DFT results

HSE06@PBE gives Zn2SSe [P3m1] (-0.75% biaxial strain in the (0001) plane) a theoretical energy band gap of 2.78 eV.
DFT-LDA predicts that Al₃N₂P [Imm2, No. 44] (remark: without LO-TO splitting) has a highest Γ-point phonon frequency of 665 cm⁻¹.
PET-OMat-S (machine-learned potential) predicts that Ga₃Al₃Sb₅P [P3m1, No. 156] has a K0 of 49 GPa.
r²SCAN gives MgZnAl₄O₈ [Cm, No. 8] a formation energy per atom of -2.97 eV atom⁻¹.
r²SCAN predicts that fcc ruthenium metal has an electronic density of states near the Fermi level (within about 0.2 eV) of 1.033 states/eV per atom, a mean Fermi velocity ⟨vF⟩ of 7.111 10⁵ m/s, a G_VRH of 202.3 GPa, an isotropic Young's modulus in the Voigt–Reuss–Hill (VRH) scheme of 504.7 GPa, a single-crystal elastic constant C11 of 510.6 GPa and a single-crystal elastic constant C12 of 244.3 GPa. As measured, Ru (P63/mmc) has a shear modulus of 172.6 GPa and a Young's modulus of 414 GPa (annealed).
rev-vdW-DF2 predicts that W₃MoS₂Se₆ [P3m1, No. 156] (uniaxial strain ∥ [1-100]: -2%) has a volume of 20.0 Å³ per atom.
SevenNet-0 (machine-learned potential) predicts that chromium niobate (CrNbO₄) [Cmcm, No. 63] has a K0 of 85 GPa. In experiments on CrNbO4 (alloy, P42/mnm), the bulk modulus is 180 GPa.
r²SCAN+D3(BJ) predicts that ordered InTe₀.₅Se₀.₅ [P3m1, No. 156] has a unit-cell parameter a of 4.176 angstrom, a cell length c of 17.29 angstrom, a density ρ of 5.546 g cm⁻³ and a mean nearest-neighbour (NN) spacing of 2.741 angstrom.
MACE-MPA-0 (machine-learned potential) gives NiFe [R-3m, No. 166] ((0001) in-plane biaxial strain of -0.8%) a strain energy Es of 1.514 meV/atom and an average in-plane stress (tensile positive) of -2.690 GPa.
rSCAN predicts that In₂GaAl₂Sb₅ [Cm, No. 8] ((001) in-plane biaxial strain of -4.5%) has an average electron effective mass of 0.15 mₑ.
GGA-PBE gives TaMnCoAl [F-43m, No. 216] a volume of 13.1 Å³ per atom.
GGA-PBE predicts that argutite (germania) ((001) in-plane biaxial strain of +2.25%) (remark: without LO-TO splitting) has a highest Γ-point phonon frequency of 751 cm⁻¹. When unstrained GeO2 (rutile-type, P42/mnm) is measured, the highest zone-centre phonon is 873 cm⁻¹ (300 K, micro-Raman spectroscopy).
GGA-PBEsol gives ordered Hf₀.₅Ti₀.₅O₂ [P-4m2, No. 115] a formation energy per atom of -3.30 eV atom⁻¹. As measured, HfTiO4 (orthorhombic alpha-PbO2 type, disordered, Pbcn) has a formation enthalpy of -2034 kJ/mol (powder, 298 K, oxide-melt solution calorimetry with tabulated oxide enthalpies).
PET-OMat-S (machine-learned potential) predicts that LiZrNbAg [Pmm2, No. 25] ((100) in-plane biaxial strain of -1%) has a volume of 18.0 Å³ per atom.
PW91 gives KLaHf₂O₆ [Amm2, No. 38] (input geometry with Cm symmetry) (remark: doubtful: it includes the strain energy of another functional's geometry) a formation energy per atom of -3.29 eV atom⁻¹.
GGA-PBEsol predicts that SrTi2SnS6 [P4/mmm] (at 4 GPa) has a unit-cell parameter a of 4.629 angstrom, a cell length c of 9.263 angstrom, a density ρ of 4.136 g cm⁻³, a mean nearest-neighbour (NN) spacing of 2.504 angstrom, a shortest Sn–neighbor distance in the first coordination shell of 3.241 angstrom and a first-shell Sn bond distance (max.) of 3.273 angstrom.
GGA-PBEsol predicts that y-yttrium pyrosilicate (uniaxial strain ∥ [100]: -2%) has a volume of 12.6 Å³ per atom. When unstrained Y2Si2O7 (P21/m) is measured, the volume is 12.79 Å³/atom (diffraction).
HSE gives CdZnO2 [P3m1] (-2.25% biaxial strain in the (0001) plane) a theoretical minimum direct band gap of 1.407 eV.
PET-OMat-S+D3(BJ) (machine-learned potential) predicts that Na3HI2 [P4/mmm] has a single-crystal elastic constant C11 of 29.69 GPa, a single-crystal elastic constant C12 of 8.94 GPa, a single-crystal elastic constant C13 of 1.26 GPa, a single-crystal elastic constant C33 of 22.78 GPa and a single-crystal elastic constant C44 of -3.17 GPa.
PET-OMat-S+D3(BJ) (machine-learned potential) gives CdCl2 [R-3m] (+1.5% uniaxial strain along [1-100], other dimensions held) a lowest ω_opt(Γ) (< 0 if imaginary) of 121.8 cm⁻¹.
GGA-PBE gives HfSnO₄ [P-4m2, No. 115] a lowest ω_opt(Γ) (< 0 if imaginary) of 40.99 cm⁻¹.
RPBE gives BaSrRu2O6 [P4/mmm] (remark: doubtful: it includes the strain energy of another functional's geometry) a formation energy per atom of -1.71 eV atom⁻¹.
r²SCAN gives Ta₅TiN₃ [Cm, No. 8] an electronic density of states near the Fermi level (within about 0.2 eV) of 0.294 states/eV per atom.
GGA-PBEsol gives ordered Si₀.₇₅Ge₀.₂₅O₂ [C2, No. 5] a theoretical energy band gap of 4.77 eV.